[DFT-PBEsol] Rb2AuAgSe2 (C2/m): ΔH_f = -0.66 eV per atom
[DFT-r2SCAN] Y2VPO8 (I-4m2): ΔH_f = -3.34 eV per atom
[PET-MAD-S 1.6 (machine-learned potential)] BeZnSnSiP4 (I-4): ΔH_f = -0.33 eV per atom
[PET-MAD-S 1.6 (machine-learned potential)] LiClF2 (P63/mmc): ΔH_f = -1.71 eV per atom
[PET-MAD-S 1.6+D3(BJ) (machine-learned potential)] Ga3Al4N7 (R3m): ΔH_f = -1.26 eV per atom
[DFT-PBEsol] Hf3AgGa2 (P4/mmm): ΔH_f = -0.32 eV per atom
[WC] WRu2Ir (P4/mmm): ΔH_f = -0.17 eV per atom
[WC] Ca2LaRuO6 (P-1) (remark: not the ground state; doubtful: it includes the strain energy of another functional's geometry): ΔH_f = -2.49 eV per atom
[DFT-r2SCAN] In5GaN4As2 (P1): ΔH_f = -0.09 eV per atom
[DFT-PBEsol] Pb3Be2S5 (R-3m): ΔH_f = -0.42 eV per atom
[DFT-PBEsol] InAl3P2Bi2 (Amm2): ΔH_f = -0.09 eV per atom
[SCAN] Ba3As2P4N8O6 (P-1) (remark: doubtful: it includes the strain energy of another functional's geometry): ΔH_f = -1.59 eV per atom
[OFR2] LaZrZn6 (P-6m2) (remark: doubtful: it includes the strain energy of another functional's geometry): ΔH_f = -0.23 eV per atom
[DFT-HSE06] ZrGaSe (P4/nmm): ΔH_f = -1.08 eV per atom
[rSCAN] Fr2K2OBr2 (I4/mmm): ΔH_f = -1.66 eV per atom
[DFT-HSE06] In4NP2Sb (P3m1): ΔH_f = 0.02 eV per atom
[DFT-PBEsol] Ti2NbPt (Fm-3m): ΔH_f = -0.57 eV per atom
[DFT-r2SCAN] RbScTe2 (P-3m1): ΔH_f = -1.47 eV per atom
[DFT (LDA)] CsLiTeCl6 (P312): ΔH_f = -1.41 eV per atom
[OFR2] TiHfB2 (Amm2): ΔH_f = -0.80 eV per atom
[vdW-DF-cx] MgZnS2 (I-42d) (remark: doubtful: it includes the strain energy of another functional's geometry): ΔH_f = -1.19 eV per atom
[DFT-PBEsol] NaLiTeO4 (I-4) (remark: doubtful: two programs disagree under PBEsol): ΔH_f = -1.38 eV per atom
[WC] Sc3GaAl2N6 (P-3m1) (remark: doubtful: it includes the strain energy of another functional's geometry): ΔH_f = -1.72 eV per atom
[rVV10] HfZrSn2Se8 (P-1): ΔH_f = -0.75 eV per atom
[MACE-MPA-0 (machine-learned potential)] V3Mo3Si2 (R32): ΔH_f = -0.44 eV per atom
[DFT-r2SCAN] AgHg2GaSe4 (I-42m): ΔH_f = -0.40 eV per atom
[r²SCAN+D3(BJ)] Mg2Si (Fm-3m): ΔH_f = -0.21 eV per atom; vs experiment: formation enthalpy -67 kJ/mol
[optPBE-vdW] ScGe2SbS5 (Cm): ΔH_f = -0.82 eV per atom
[DFT-r2SCAN] Na2TlAsSe4 (I-42m): ΔH_f = -0.66 eV per atom
[MACE-MPA-0 (machine-learned potential)] Ba2CaTaSe6 (C2/m) (remark: doubtful: it relaxed to a cell whose proportions differ from the given one's by over 8%): ΔH_f = -1.40 eV per atom
[DFT-HSE06] ZrIr2In (P4/mmm): ΔH_f = -0.73 eV per atom
[DFT-r2SCAN] PtAuAgZn (P4mm): ΔH_f = -0.27 eV per atom